Computed values

We ran DFT (r2SCAN) on tetragonal V4Cr in #87 and found that its a-axis length is 6.620 Å, its c lattice constant is 2.928 Å, its density ρ is 6.618 g/cc and its mean nearest-neighbour distance is 2.503 Å.
We ran DFT (r2SCAN) on Sc2ZrTiAg8 in I4/mmm and found that its a-axis length is 4.958 Å, its c lattice constant is 17.82 Å, its density ρ is 8.279 g/cc and its mean nearest-neighbour distance is 2.875 Å.
When orthorhombic HfIrRhNi in #47 is calculated with DFT (r2SCAN), the a-axis length is 3.757 Å, the lattice parameter b is 3.904 Å, the c lattice constant is 3.930 Å, the density ρ is 15.33 g/cc and the mean nearest-neighbour distance is 2.709 Å.
We ran DFT (r2SCAN) on monoclinic GaAlP2 in #10 and found that its a-axis length is 6.666 Å, its lattice parameter b is 3.853 Å, its c lattice constant is 6.826 Å, its density ρ is 3.178 g/cc, its mean nearest-neighbour distance is 2.296 Å and its conventional unit-cell parameter β is 109.0 °.
When MgSc2InN in P4/mmm is calculated with DFT-PBEsol, the a-axis length is 4.412 Å, the c lattice constant is 4.335 Å, the density ρ is 4.782 g/cc and the mean nearest-neighbour distance is 2.368 Å.
When orthorhombic ScGa2AlN4 in #25 is calculated with DFT (r2SCAN), the a-axis length is 3.224 Å, the lattice parameter b is 6.548 Å, the c lattice constant is 4.507 Å, the density ρ is 4.667 g/cc, the mean nearest-neighbour distance is 1.938 Å and the shortest Al–neighbor distance in the first coordination shell is 1.877 Å.
We ran DFT (r2SCAN) on orthorhombic CrTiHfN3 in #44 and found that its a-axis length is 3.062 Å, its lattice parameter b is 4.367 Å, its c lattice constant is 9.131 Å, its density ρ is 8.714 g/cc, its mean nearest-neighbour distance is 2.116 Å and its average bond length from Ti to its 6 closest atoms is 2.165 Å.
We ran DFT (r2SCAN) on rhombohedral Cs3TlF4 in #160 and found that its a-axis length is 8.439 Å, its c lattice constant is 10.26 Å, its density ρ is 5.344 g/cc, its mean nearest-neighbour distance is 2.690 Å and its average bond length from Cs to its 6 closest atoms is 3.015 Å.
Experimentally, TeO2 (P212121) has a = 4.343 Å (single crystal, 296 K, single-crystal X-ray diffraction, on the paper's own axes). When gamma-TeO2 in P212121 is calculated with DFT (r2SCAN) (remark: doubtful: two programs disagree under PBEsol), the a-axis length is 4.434 Å.
When trigonal PtPbAsO6 in #149 is calculated with DFT (r2SCAN), the a-axis length is 5.094 Å, the c lattice constant is 5.042 Å, the density ρ is 8.400 g/cc and the mean nearest-neighbour distance is 1.931 Å.
When rhombohedral VPbO2 in #166 is calculated with DFT-PBEsol, the a-axis length is 3.088 Å, the c lattice constant is 20.69 Å, the density ρ is 8.460 g/cc, the mean nearest-neighbour distance is 2.140 Å, the shortest Pb–neighbor distance in the first coordination shell is 2.492 Å and the longest Pb bond length in the first coordination shell is 2.492 Å.
In experiments on ZnRh2O4 (Fd-3m), a = 8.52 Å (spinel). When cubic zinc rhodium oxide in #227 is calculated with DFT (r2SCAN), the a-axis length is 8.521 Å, the density ρ is 7.198 g/cc and the mean nearest-neighbour distance is 2.007 Å.
When orthorhombic MgZnO2 in #31 is calculated with DFT (r2SCAN), the a-axis length is 3.263 Å, the lattice parameter b is 5.474 Å, the c lattice constant is 5.519 Å, the density ρ is 4.099 g/cc and the mean nearest-neighbour distance is 1.944 Å.
When Ir2In3 in P-3m1 is calculated with DFT (r2SCAN), the a-axis length is 4.508 Å, the c lattice constant is 5.521 Å, the density ρ is 12.46 g/cc and the mean nearest-neighbour distance is 2.726 Å.
When monoclinic Ba2SrCu3O6 in #12 (+0.8% biaxial strain in the (100) plane) is calculated with DFT (r2SCAN), the a-axis length is 9.257 Å, the lattice parameter b is 5.629 Å, the c lattice constant is 6.735 Å, the density ρ is 6.150 g/cc, the mean nearest-neighbour distance is 2.154 Å and the shortest O–neighbor distance in the first coordination shell is 1.979 Å.
In experiments on ZnS2C2O6F6 (R-3), a = 4.979, c = 31.317 Å (synchrotron X-ray powder diffraction). We ran r2SCAN+D3(BJ) on rhombohedral ZnS2C2O6F6 in #148 and found that its a-axis length is 4.904 Å, its c lattice constant is 30.87 Å, its density ρ is 2.817 g/cc, its mean nearest-neighbour distance is 1.432 Å and its average bond length from S to its 3 closest atoms is 1.455 Å.
When trigonal ScGaAlN3 in #156 (+0.5% uniaxial strain along [1-100]) is calculated with DFT (r2SCAN), the a-axis length is 3.037 Å, the c lattice constant is 7.342 Å, the density ρ is 5.220 g/cc, the mean nearest-neighbour distance is 2.107 Å, the shortest Sc–neighbor distance in the first coordination shell is 2.192 Å and the longest Sc bond length in the first coordination shell is 2.204 Å.
We ran DFT (r2SCAN) on Co2Al2SiGe in Imma and found that its a-axis length is 5.479 Å, its lattice parameter b is 5.483 Å, its c lattice constant is 10.90 Å, its density ρ is 5.530 g/cc and its mean nearest-neighbour distance is 2.404 Å.
When tetragonal InGaN2 in #115 (at 5 GPa) is calculated with DFT (r2SCAN), the a-axis length is 3.312 Å, the c lattice constant is 4.755 Å, the density ρ is 6.766 g/cc, the mean nearest-neighbour distance is 2.000 Å, the shortest N–neighbor distance in the first coordination shell is 1.958 Å and the longest N bond length in the first coordination shell is 2.126 Å.
When orthorhombic Ba2PtCuSb2 in #38 is calculated with DFT (r2SCAN), the a-axis length is 9.837 Å, the lattice parameter b is 4.568 Å, the c lattice constant is 7.920 Å, the density ρ is 7.249 g/cc, the mean nearest-neighbour distance is 2.949 Å and the average bond length from Cu to its 3 closest atoms is 2.639 Å.
When InGaAl4P2As4 in Cm (+2% biaxial strain in the (100) plane) is calculated with DFT (r2SCAN), the a-axis length is 6.907 Å, the lattice parameter b is 12.27 Å, the c lattice constant is 7.089 Å, the density ρ is 3.844 g/cc, the mean nearest-neighbour distance is 2.430 Å and the shortest In–neighbor distance in the first coordination shell is 2.553 Å.
When orthorhombic HfTiPd2W2 in #44 (+0.75% uniaxial strain along [010]) is calculated with DFT (r2SCAN), the a-axis length is 5.043 Å, the lattice parameter b is 5.244 Å, the c lattice constant is 7.752 Å, the density ρ is 13.07 g/cc, the mean nearest-neighbour distance is 2.688 Å and the shortest Hf–neighbor distance in the first coordination shell is 3.016 Å.
We ran DFT-PBEsol on trigonal TaNb4VC3 in #156 and found that its a-axis length is 3.077 Å, its c lattice constant is 14.58 Å, its density ρ is 8.883 g/cc and its mean nearest-neighbour distance is 2.147 Å.
We ran DFT (r2SCAN) on orthorhombic Al2PAs in #26 and found that its a-axis length is 3.932 Å, its lattice parameter b is 6.811 Å, its c lattice constant is 6.463 Å, its density ρ is 3.067 g/cc, its mean nearest-neighbour distance is 2.391 Å and its shortest Al–neighbor distance in the first coordination shell is 2.370 Å.
We ran DFT (r2SCAN) on rhombohedral Al5AsSb4 in #160 (at 1 GPa) and found that its a-axis length is 4.279 Å, its c lattice constant is 52.44 Å, its density ρ is 4.174 g/cc, its mean nearest-neighbour distance is 2.595 Å, its shortest As–neighbor distance in the first coordination shell is 2.457 Å and its longest As bond length in the first coordination shell is 2.567 Å.
When cubic radium telluride in #225 is calculated with DFT (r2SCAN), the a-axis length is 7.265 Å, the density ρ is 6.126 g/cc and the mean nearest-neighbour distance is 3.632 Å.
When monoclinic Y4Se3STe2 in #5 is calculated with hybrid DFT (HSE06), the a-axis length is 6.988 Å, the lattice parameter b is 13.46 Å, the c lattice constant is 6.987 Å, the density ρ is 4.617 g/cc, the mean nearest-neighbour distance is 2.831 Å and the conventional unit-cell parameter β is 105.7 °.
When tetragonal ScNi2P2 in #139 is calculated with DFT (r2SCAN), the a-axis length is 3.736 Å, the c lattice constant is 9.243 Å, the density ρ is 5.774 g/cc and the mean nearest-neighbour distance is 2.344 Å.
When tetragonal Ga5PAs4 in #119 (+1.6% biaxial strain in the (001) plane) is calculated with hybrid DFT (HSE06), the a-axis length is 4.050 Å, the c lattice constant is 27.81 Å, the density ρ is 4.944 g/cc, the mean nearest-neighbour distance is 2.451 Å, the shortest Ga–neighbor distance in the first coordination shell is 2.414 Å and the longest Ga bond length in the first coordination shell is 2.468 Å.
When rhombohedral Cd4ZnSTe4 in #160 is calculated with DFT (r2SCAN), the a-axis length is 4.474 Å, the c lattice constant is 55.03 Å, the density ρ is 5.522 g/cc and the mean nearest-neighbour distance is 2.693 Å.
We ran r2SCAN+D3(BJ) on TeSe2 in R-3m (+3% biaxial strain in the (0001) plane) and found that its a-axis length is 4.052 Å, its c lattice constant is 18.21 Å, its density ρ is 5.493 g/cc, its mean nearest-neighbour distance is 2.839 Å, its shortest Te–neighbor distance in the first coordination shell is 2.839 Å and its longest Te bond length in the first coordination shell is 2.839 Å.
Experimentally, Cu3PS4 (Pmn21) has a = 7.289, b = 6.334, c = 6.083 Å (single crystal, 296 K, single-crystal XRD, on the paper's own axes). When enargite-type copper thiophosphate (-1.6% biaxial strain in the (001) plane) is calculated with DFT (r2SCAN), the a-axis length is 7.106 Å, the lattice parameter b is 6.190 Å, the c lattice constant is 6.097 Å, the density ρ is 4.333 g/cc, the mean nearest-neighbour distance is 2.144 Å and the shortest S–neighbor distance in the first coordination shell is 2.070 Å.